DFT results

Compound	Space group	Theory	Result	expt.
NbCo2Al	P4/mmm	DFT (r2SCAN)	single-crystal elastic constant C12 100.4 GPa; single-crystal elastic constant C13 140.8 GPa; single-crystal elastic constant C33 271.7 GPa; single-crystal elastic constant C44 113.3 GPa; maximum local spin moment 1.203 μB; Poisson's ratio ν_H in the Hill approximation 0.279	NbCo2Al (Fm-3m): ordered moment 0.67 μB (for Co)
RuCoNiAl intermetallic	F-43m, #216	DFT-PBEsol	single-crystal elastic constant C12 202.7 GPa; single-crystal elastic constant C44 156.2 GPa; maximum local spin moment 0.969 μB; Drude plasma energy ħω_p averaged over directions 3.263 eV; ρ × λ (directional average) 11.16 10⁻¹⁶ Ω m²; Poisson's ratio ν_H in the Hill approximation 0.348	-